Calculated properties

Q: What does vdW-DF give for Ti4IrCo [P4/mmm] (remark: doubtful: it includes the strain energy of another functional's geometry)?
A: The heat of formation is -0.47 eV atom⁻¹.

Q: What does rVV10 give for C₄H₈N₂O₃ [#4] (at 3 GPa)?
A: The calculated energy band gap is 4.17 eV.
Measurements on C4H8N2O3 (P21) at ambient pressure find an optical gap of 4.95 eV (powder, 300 K, optical absorption onset).

Task: estimate the revTPSS result for Zn2SnSiBi4 [I-4].
Answer: DOS within ~0.2 eV of EF 0.078 states/eV per atom

Q: What does MACE-MPA-0 (machine-learned potential) give for CdMg₂PbSeTe₃ [#6] (remark: without LO-TO splitting)?
A: The top zone-centre optical mode is 233 1/cm.

Task: estimate the PBEsol+DMFT result for Co₈NbW [#83].
Answer: largest screened d-shell local moment in the paramagnetic phase 0.456 Bohr magnetons, largest instantaneous d-shell magnetic moment 1.740 Bohr magnetons and effective mass enhancement 1.800

Task: estimate the PBEsol result for epsilon-NNi₃ (+1% uniaxial strain along [1-100]).
Answer: DOS within ~0.2 eV of EF 0.598 states/eV per atom, E_strained − E_unstrained 0.579 meV atom⁻¹ and axial stress under uniaxial loading (tensile positive) 1.948 GPa

Task: estimate the PET-OMAD-S (machine-learned potential) result for Mo₅N₃Nb [#156].
Answer: Hill shear modulus 117.7 GPa, Young's modulus (Voigt–Reuss–Hill average) 311.3 GPa, elastic stiffness constant C11 427.9 GPa, elastic stiffness constant C12 209.1 GPa, elastic stiffness constant C13 220.0 GPa and elastic stiffness constant C33 484.4 GPa

Task: estimate the PBEsol result for δ-O₅PV (+1% uniaxial strain along [001]) (remark: without LO-TO splitting).
Answer: top zone-centre optical mode 1180 1/cm

Q: What does PBEsol give for BiI₆MgNa [#149] (remark: without LO-TO splitting)?
A: The top zone-centre optical mode is 208 1/cm.

Task: estimate the HSE06+D3(BJ) result for I₄SrV [#10].
Answer: calculated energy band gap 3.61 eV

Q: What does PBEsol give for GaNiRhZn [#216] (+1.2% biaxial strain in the (110) plane)?
A: The volume is 12.7 Å3/atom.

Q: What does r²SCAN+rVV10 give for Ag₂As₄Ca₃Sn₂ [#164] (+1% biaxial strain in the (0001) plane)?
A: The cell length a is 4.371 Å, the unit-cell parameter c is 17.00 Å, the ρ is 5.155 g cm⁻³, the mean nearest-neighbour distance is 2.809 Å, the shortest Ag nearest-neighbour distance is 2.525 Å and the maximum first-shell bond length around silver is 2.525 Å.

Q: What does r2SCAN give for NiRu₂Sn [#123]?
A: The volume is 14.3 Å3/atom.

Q: What does HSEsol give for Ga₂Se₂Te [#1] (+2.4% biaxial strain in the (001) plane)?
A: The calculated energy band gap is 1.86 eV.

Q: What does MACE-MPA-0+D3(BJ) (machine-learned potential) give for GaLiS₄Zn₂ [#121] (remark: without LO-TO splitting)?
A: The top zone-centre optical mode is 426 1/cm.

Task: estimate the vdW-DF-C09 result for Bi₂O₆W [#12] (-1% biaxial strain in the (100) plane).
Answer: calculated direct gap Eg,dir 2.191 eV

Q: What does HSE06+D3(BJ) give for TaPt2S3Se3 [Cm] (remark: doubtful: it includes the strain energy of another functional's geometry)?
A: The heat of formation is -0.58 eV atom⁻¹.

Task: estimate the PBEsol result for Al₃GaP₄ [#38].
Answer: mh* (harmonic average over directions) 0.301 m_e

Q: What does PBEsol give for BiP₃Y₄ [#221] (at 2 GPa)?
A: The volume is 23.5 Å3/atom.

Task: estimate the SOGGA result for Al₂Fe₉Ga [#12] (C2/m order).
Answer: magnetic moment 1.47 μ_B/atom

Q: What does HSE06 give for Co₃MnPt₂ [#12]?
A: The calculated energy band gap is 0.00 eV.

Q: What does PBEsol give for C₄Ca₃MgN₈ [#166]?
A: The volume is 13.3 Å3/atom.

Q: What does PET-OMat-S (machine-learned potential) give for Al₃Fe₅ [#65]?
A: The bulk modulus is 138 GPa.

Q: What does r2SCAN give for 6H-ZnS [P63mc] (+3% uniaxial strain along [11-20], other dimensions held)?
A: The mh* (harmonic average over directions) is 0.447 m_e, the E_strained − E_unstrained is 6.665 meV atom⁻¹ and the axial stress under uniaxial loading (tensile positive) is 3.667 GPa.
As measured, unstrained ZnS (phase not stated) has a hole mass of 0.57 m_e (average weighted mass).

Q: What does PBEsol give for Cl₆Rb₂Se [#225]?
A: The elastic stiffness constant C44 is 9.22 GPa, the Poisson's ratio from the Hill-averaged bulk and shear moduli is 0.265, the isotropic aggregate VP is 2.794 km/s, the polycrystalline transverse sound velocity is 1.581 km/s and the ΘD (elastic) is 173.4 K.

Task: estimate the vdW-DF-C09 result for C₄₆H₅₄Si₂ [#2] (remark: doubtful: the cell isn't fully relaxed).
Answer: volume 9.0 Å3/atom
In the lab, it shows a volume of 9.48 Å³/atom (123 K, diffraction).

Task: estimate the PBEsol result for As₂CrCsS₇ [#5] (remark: not the ground state).
Answer: magnetic moment 0.27 μ_B/atom

Task: estimate the OFR2 result for Zr2Nb3CrN6 [P3m1].
Answer: magnetic moment 0.17 μ_B/atom

Q: What does evGW0@r²SCAN give for GaO₄Ta [#18]?
A: The calculated energy band gap is 4.76 eV.
When GaO4Ta (P2/c) is measured, the band gap is 4.61 eV (powder, diffuse reflectance).

Q: What does r2SCAN give for GeSi₆Sn [#5] (C2 order)?
A: The heat of formation is 0.06 eV atom⁻¹.

Task: estimate the PBEsol result for CoNiRu₆ [#200].
Answer: optical reflectance for 589 nm light 76.14 %, refractive index at 589 nm 2.122, k (589 nm) 5.082, refractive index at 193 nm 0.733 and k (193 nm) 2.461

Q: What does PET-OMAD-S (machine-learned potential) give for Nb₂Ta₅ [#139]?
A: The Hill shear modulus is 23.10 GPa, the Young's modulus (Voigt–Reuss–Hill average) is 66.26 GPa, the elastic stiffness constant C11 is 197.7 GPa, the elastic stiffness constant C12 is 151.6 GPa, the elastic stiffness constant C13 is 152.3 GPa and the elastic stiffness constant C33 is 199.7 GPa.